DFT results

Formula; Symmetry; Method; Calculated band gap [eV]; lab value
CoNiSi4; R-3m; r²SCAN; 0.00; -
BeGeN2; #33; r2SCAN+rVV10; 4.05; BeGeN2 (Pmc21): band gap 4.9 eV (powder, diffuse reflectance)
LaY2BiTa2O12; #15; DD-RSH-CAM with spin-orbit coupling; 4.22; -
CsK2LuNb2O8; #147; G0W0 with spin-orbit coupling; 6.83; -
NaTa2Mo2C4F; P4/nmm; r²SCAN; 0.00; -
Ge2Si2O7; #4; HSE; 5.49; -